Simulation summary

| Compound | Symmetry | System | Method | Remark | Static dielectric constant κ | lab value |
|---|---|---|---|---|---|---|
| orthorhombic AlS | Pnnm | - | r²SCAN | - | 8.0 | - |
| cubic SrSiF₆ | Fm3̄m | at the lattice parameters of SrTiF₆ | GGA-PBEsol | - | 6.7 | - |
| trigonal MgCdZnO₃ | P3̄m1 | uniaxially strained by -3% along [0001], zero transverse strain | r²SCAN+D4 | - | 14.8 | - |
| cubic ZrO2 | Fm-3m | - | r²SCAN | - | 39.8 | static permittivity 29.3 (cubic) |
| CdMg3SeTe3 | P3m1 | - | GGA-PBEsol | - | 8.8 | - |
| Na7BiO6 | R3 | - | GGA-PBEsol | - | 9.5 | - |
| BeZn3SeTe3 | Amm2 | - | GGA-PBEsol | doubtful | 10.6 | - |
| monoclinic TeSe₃O₁₂ | P2 | under +3% shear between [001] and [010] | GGA-PBEsol | doubtful | 14.2 | - |
| trigonal PNSe | P3₂ | - | r²SCAN | - | 11.0 | - |
| MgGaTlSe2Te2 | C2 | - | r²SCAN | doubtful | 13.6 | - |
| orthorhombic Na₃VS₂Se₂ | Cmm2 | - | r²SCAN | - | 3.3 | - |
| tetragonal K₅LiO₂Po | P4/mmm | - | r²SCAN+D3(BJ)-ATM | - | 7.0 | - |
| ScGaAlN3 | I4mm | - | GGA-PBEsol | doubtful | 62.3 | - |
| tetragonal CdZnSSe | P4̄m2 | at the lattice parameters of MgZnSSe | r²SCAN | - | 8.9 | - |
| tetragonal CaBeSe₂ | I4̄2d | - | GGA-PBEsol | - | 23.6 | - |
| trigonal CdZn₅S₄Se₂ | P3m1 | under +4.5% shear between [0001] and [112̄0] | GGA-PBEsol | - | 9.7 | - |
| cubic pyrochlore Ca₂Ta₂O₇ | - | - | r²SCAN | doubtful: two programs disagree under PBEsol | 61.3 | Ca2Ta2O7 (monoclinic weberite polytype): static permittivity 22.6 (ceramic, microwave frequency, corrected for porosity) |
| trigonal BaCu₂GeS₄ | P3₁21 | under an applied pressure of 3 GPa | r²SCAN | - | 9.9 | - |
| hexagonal RbSrCO₃F | P6̄m2 | +2% (101̄0) biaxial strain | r²SCAN | - | 7.2 | - |
| scheelite CaWO₄ | - | [001] axis strained uniaxially by +2% | r²SCAN | - | 10.3 | unstrained CaWO4 (I41/a): static permittivity 10.7 (powder, microwave permittivity measurement) |
| cubic Sr₂AlNbO₆ | Fm3̄m | - | r²SCAN | - | 25.6 | static permittivity 31 (ceramic, microwave frequency) |
| tetragonal K₄Li₄SeS₃ | I4mm | - | GGA-PBEsol | - | 8.3 | - |
| GaAlBN3 | Imm2 | - | PBEsol+D3(BJ)-ATM | - | 11.4 | - |
| La2OS2 | Ibam | - | GGA-PBEsol | doubtful | 21.0 | - |